## CsCl-type HfCo
CHGNet 0.3.0 (machine-learned potential) results
remark: not the ground state
bulk elastic modulus: 140 GPa

## Ba2 La1 O6 Ru1 (C2/m, no. 12)
PBE0 results
highest spin magnetic moment among all atomic sites: 1.718 Bohr magnetons
expt.: ordered moment = 1.96 μB (for Ru, give or take 0.1, by neutron diffraction)

## α-lead monoxide, biaxially strained by -1% in the (001) plane
DFT (LDA) results
softest optical mode frequency at q = 0 (negative if unstable): 87.51 cm⁻¹

## Cl4 Cu1 I2 Sr2 (I4/mmm, no. 139)
DFT (r2SCAN) results
near-Fermi-level density of states (DOS, window half-width ≈ 0.2 eV): 0.474 states/eV per atom